r2SCAN run on Al1 Sn3 Y12 (space group P4/mmm) finished: volume per atom = 28.0 Å³ per atom
optPBE-vdW run on COS (space group R3m), at 6 GPa finished: volume per atom = 15.6 Å³ per atom
rev-vdW-DF2 run on Tl3NbP2Cl2 (space group Fmm2) finished: volume per atom = 29.7 Å³ per atom
PBEsol run on Mo1 S8 Sn2 Zr1 (space group C2/m) finished: volume per atom = 22.3 Å³ per atom
CAM-B3LYP run on Ni2 O6 Sc1 Ta1 (space group R3) finished: volume per atom = 10.9 Å³ per atom
MACE-MPA-0 (machine-learned potential) run on O1 Se1 Zn2 (space group P-4m2) finished: volume per atom = 17.1 Å³ per atom
r2SCAN run on As5 B2 In3 (space group Imm2), -1.5% biaxial strain parallel to (100) finished: volume per atom = 21.2 Å³ per atom
r2SCAN run on Ag1 Ca2 Cl6 Li1 (space group R3), under 1 GPa finished: volume per atom = 23.8 Å³ per atom
PBEsol run on AgI3 (space group R-3m), at 3 GPa finished: volume per atom = 33.6 Å³ per atom
SOGGA run on IrAu3 (space group Pm-3m) finished: volume per atom = 16.0 Å³ per atom
SOGGA run on Hg4 Se2 Te3 Zn1 (space group I-4m2), -1% biaxial strain parallel to (001) finished: volume per atom = 30.4 Å³ per atom
SevenNet-0 (machine-learned potential) run on LiLa2NbO6 (space group P21/c), +1.2% biaxial strain in the (001) plane finished: volume per atom = 13.5 Å³ per atom
PBEsol run on Cu5 P1 Pd1 (space group P4/mmm) finished: volume per atom = 12.8 Å³ per atom
SevenNet-0 (machine-learned potential) run on Hg3 S4 Sn1 (space group Pmm2) finished: volume per atom = 28.6 Å³ per atom
PET-OMAD-S (machine-learned potential) run on In2Ga2AsSb3 (space group R-3m) finished: volume per atom = 24.0 Å³ per atom
MACE-MPA-0 (machine-learned potential) run on Na2Ge2Se5 (space group P21/c) finished: volume per atom = 29.8 Å³ per atom; vs experimental value: Na2Ge2Se5 (Pna21): volume 26.54 Å³/atom (293 K, diffraction)